DFT results

Q: What does r2SCAN+rVV10 give for C12H14Cl2 (P2_1/c)?
A: The formation energy is -0.09 eV/atom.

Q: What does r²SCAN give for Ni5Mn (Cmmm)?
A: The nearest neighbours (Ni–Ni) is 2.44 Å and the nearest neighbours (Mn–Ni) is 2.49 Å.

Q: What does r2SCAN+rVV10 give for AgTlCs2Cl6 (Fm-3m)?
A: The calculated band gap is 0.00 eV.
In the lab, it shows a band gap of 2.0 eV.

Q: What does HSE06 give for Ba2Gd2Co4O11 (P2/m) (remark: In HSE06's run a moment on Co fell from 2.61 to 1.66 μB. In many like cases that we examined, a state that kept its moment lay lower in HSE06, so this gap may be a higher state's, and far off)?
A: The sizes of the largest moments within atomic spheres (Gd) is 6.93 μB, the sizes of the largest moments within atomic spheres (Co) is 2.72 μB and the sizes of the largest moments within atomic spheres (O) is 0.14 μB.